Calculated properties

At the GGA-PBE level, tetragonal Ga3PAs2 (I-4m2) (remark: doubtful) shows an εs of 15.

According to PBEsol0, orthorhombic ordered Ge0.5Si0.5O2 (Cmmm) has a calculated Eg^dir of 5.690 eV.

At the revTPSS level, tetragonal molybdenum hydride MoH (P42/mmc) shows a density of electronic states g(E) within roughly 0.2 eV on either side of the Fermi level of 0.571 states/eV per atom and a mean carrier speed at the Fermi energy of 4.807 10⁵ m/s.

At the SevenNet-0 (machine-learned potential) level, cubic Co-Pt-Al compound CoPtAl (F-43m) shows a bulk modulus B of 131 GPa.

According to HSE, rhombohedral bismuth scandate (BiScO3) (R3c) has a calculated energy band gap of 4.2 eV.

According to rev-vdW-DF2, trigonal Mo3TaS4Se4 (P3m1) (remark: doubtful: it includes the strain energy of another functional's geometry) has a formation energy from the elements of -0.9 eV/atom.

At the HSE level, trigonal Zn6SSe4Te (P3m1) shows a calculated Eg^dir of 1.409 eV.

At the HSE level, monoclinic zirconium platinum sulfide ZrPtS4 (P2/m) (under biaxial strain of +1.6% in the (100) plane) shows a calculated energy band gap of 1.2 eV.

According to rSCAN, WC-type NbN (P-6m2) has a density of electronic states g(E) within roughly 0.2 eV on either side of the Fermi level of 0.080 states/eV per atom.

At the MACE-MPA-0 (machine-learned potential) level, tetragonal Mo2B (I4/mcm) (-2% biaxial strain in the (001) plane) shows a volume of 12 A^3/atom. Experiment gives unstrained Mo2B (I4/mcm) a volume of 12.15 Å³/atom (diffraction).

According to MS2, orthorhombic scandium aluminum nitride Sc2AlN3 (Immm) (under biaxial strain of -0.5% in the (001) plane) has a directionally averaged hole effective mass (harmonic mean) of 0.397 m₀, an E(ε) − E(0) of 0.930 meV atom⁻¹ and a half-trace of the in-plane stress tensor (compression negative) of -2.642 GPa.

At the PET-OMat-S (machine-learned potential) level, Ga5AlSbAs5 (Pm) shows a volume of 25 A^3/atom.

According to r²SCAN, MnRhSb6 (C2/m) has a density of electronic states g(E) within roughly 0.4 eV on either side of the Fermi level of 0.342 states/eV per atom, a spin polarisation in the vicinity of the Fermi level of -73.03 % and a maximum local spin moment of 2.545 μB.

According to PBE+D4, t-tellurium (under biaxial strain of +1% in the (0001) plane) has a volume of 33 A^3/atom. Experiment gives unstrained Te (P3121) a volume of 33.94 Å³/atom (diffraction).

According to rigid-ion Morse (force field), tetragonal zirconium germanate (ZrGeO4) (I41/a) (under biaxial strain of +1.2% in the (110) plane) has an E(ε) − E(0) of 3.754 meV atom⁻¹ and a half-trace of the in-plane stress tensor (compression negative) of 4.689 GPa.

According to GGA-PBEsol, cubic Mn-Co-Ni-Pb compound MnCoNiPb (F-43m) (at the lattice parameters of MnCoNiSn) has a magnetic moment per atom of 1.2 Bohr magnetons per atom.

At the HSE06@PBE level, HfSn3S8 (R-3m) shows a calculated Eg^dir of 1.633 eV.

At the RPBE level, a 2D sheet of gallium telluride (GaTe) shows a conduction band minimum below the vacuum level of 3.6 eV.

At the GGA-PBEsol level, tetragonal ordered Cd0.5Zn0.5Cl2 (I-4) (-1.5% (100) biaxial strain, out-of-plane dimension fixed) shows a calculated energy band gap of 3.4 eV.

According to GGA-PBEsol, 2H-cuprous aluminate has a lattice parameter a of 2.851 Å, a c of 11.29 Å, a crystallographic density Dx of 5.124 g/cm^3 and an average nearest-neighbor distance of 1.869 Å. Experimentally, it has a = 2.863, c = 11.314 Å (delafossite, 2H). Experimentally, CuAlO2 (rhombohedral, R-3m) has a density of 5.104 g/cm³ (X-ray).

At the r²SCAN level, a 2D sheet of manganese iron iodide MnFeI4 (remark: not the ground state) shows a work function of 5.0 eV.

According to GGA-PBEsol, orthorhombic Rh-Ni-Cu-Al compound RhNiCuAl3 (Cmcm) (remark: without LO-TO splitting) has a highest Γ-point phonon frequency of 392 cm^-1.

According to GGA-PBEsol, cubic lithium tungsten bromide Li3WBr6 (Fm-3m) has a formation energy from the elements of -0.8 eV/atom.

At the GGA-PBE level, cubic boron nitride (uniaxially strained by +1.2% along [110]) shows a calculated energy band gap of 4.3 eV. Experimentally, unstrained BN (zincblende, F-43m) has a band gap of 6.4 eV (300 K).